{"formula": "Hf₅TiRh₈In₂", "sg": "P2/m", "case": "(100) biaxial strain, ε = -1.2%", "xc": "DFT-PBEsol", "V/N [Å^3/atom]": 16.3}
{"formula": "Na₂SnS₂Te", "sg": "Imm2", "xc": "DFT-PBEsol", "V/N [Å^3/atom]": 31.5}
{"formula": "TaMo₁₅", "sg": "Pm3̄m", "case": "(001) biaxial strain, ε = +1.5%", "xc": "HSE12", "V/N [Å^3/atom]": 15.8}
{"formula": "Ti₆ZnGa", "sg": "Pm3̄", "case": "(001) biaxial strain, ε = +1.5%", "xc": "SOGGA", "V/N [Å^3/atom]": 15.8}
{"formula": "Ag", "sg": "Fm-3m", "case": "+1.5% biaxial strain in the (111) plane", "experiment": "unstrained Ag (Fm-3m): volume = 17.06 Å³/atom (diffraction)", "xc": "DFT (LDA)", "remark": "doubtful: the k-mesh, or the interpolation on it, may be too coarse", "V/N [Å^3/atom]": 16.6}
{"formula": "Ga5NPAs3", "sg": "Cm", "case": "at 6 GPa", "xc": "DFT-r2SCAN", "V/N [Å^3/atom]": 18.4}
{"formula": "Ir8Li3MgGe4", "sg": "I4/mmm", "xc": "DFT-HSE06", "V/N [Å^3/atom]": 13.2}
{"formula": "Au₂AgIn", "sg": "I4/mmm", "xc": "optB86b-vdW", "V/N [Å^3/atom]": 18.4}
{"formula": "C₂Br₃N", "sg": "Cmc2₁", "case": "at 3 GPa", "xc": "SevenNet-0+D3(BJ) (machine-learned potential)", "V/N [Å^3/atom]": 18.9}
{"formula": "Lu₃O₄I", "sg": "P4/mmm", "xc": "DFT-r2SCAN", "V/N [Å^3/atom]": 17.1}
{"formula": "PuIr₃B₂", "sg": "P6/mmm", "case": "(0001) biaxial strain, ε = +0.8%", "xc": "DFT-PBEsol", "V/N [Å^3/atom]": 13.3}
{"formula": "Hf5ZrSn2Ge", "sg": "Amm2", "case": "+1.2% uniaxial strain along [010]", "xc": "DFT-r2SCAN", "V/N [Å^3/atom]": 21.3}